How well do first-principles methods describe stannite-type Cu2FeSnSe4?

Lattice constant c: calculated: PBE 11.33 Å; r²SCAN 11.21 Å; PBEsol 11.08 Å | measured: 11.261 Å (polycrystal, X-ray diffraction)
Density: calculated: r²SCAN 5.58 g/cm³; PBE 5.421 g/cm³; PBEsol 5.752 g/cm³ | measured: 5.59 g/cm³ (tetragonal, calculated from X-ray cell)
Formation energy: calculated: r²SCAN -0.358 eV/atom; PBEsol -0.214 eV/atom; PBE -0.252 eV/atom; SevenNet-l3i5 (machine-learned potential) -0.266 eV/atom | measured: -254 kJ/mol, or -0.329 eV/atom (formation enthalpy, 298.15 K, calorimetry of direct synthesis from the elements)
Lattice constant a: calculated: PBEsol 5.665 Å; r²SCAN 5.726 Å; PBE 5.778 Å | measured: 5.694 Å (tetragonal); 5.704 Å (polycrystal, X-ray diffraction); 5.705 Å (tetragonal)